[r2SCAN] LiLu2Os (Fm-3m): volume = 19.2 Å3/atom
[r²SCAN+rVV10] PbSnTe2 (P4/nmm): volume = 33.0 Å3/atom
[r2SCAN] Li2ZnS2 (Fdd2): volume = 17.6 Å3/atom
[r2SCAN] Ba2Pt (R-3m): volume = 46.0 Å3/atom
[r2SCAN] PdPBr (Cmcm): volume = 22.5 Å3/atom
[PBE] La5InN4 (Cmmm): volume = 21.7 Å3/atom
[r2SCAN] BaSm2PdO5 (P4/mbm): volume = 14.6 Å3/atom [experiment: volume 14.52 Å³/atom (diffraction)]
[r2SCAN] Nb3Si (Pm-3m): volume = 16.7 Å3/atom [experiment: volume 18.79 Å³/atom (diffraction)]
[r2SCAN] hexagonal PtSn: volume = 20.3 Å3/atom [experiment: volume 19.81 Å³/atom (diffraction)]
[r2SCAN] LaPt6B2 (C2/m): volume = 15.9 Å3/atom
[r2SCAN] Ba2BiAlO6 (Fm-3m): volume = 13.4 Å3/atom
[r²SCAN+D4] CuI (P4/nmm): volume = 26.5 Å3/atom [experiment: CuI (F-43m): volume 29.08 Å³/atom (diffraction)]
[r2SCAN] LaOs2B2 (Fddd): volume = 15.4 Å3/atom
[PBE] BaCuSb (P63/mmc): volume = 29.6 Å3/atom
[r2SCAN] Pd9B (R-3): volume = 14.3 Å3/atom
[PBEsol] BiOF (Fddd): volume = 15.4 Å3/atom [experiment: BiOF (P4/nmm): volume 14.57 Å³/atom (diffraction)]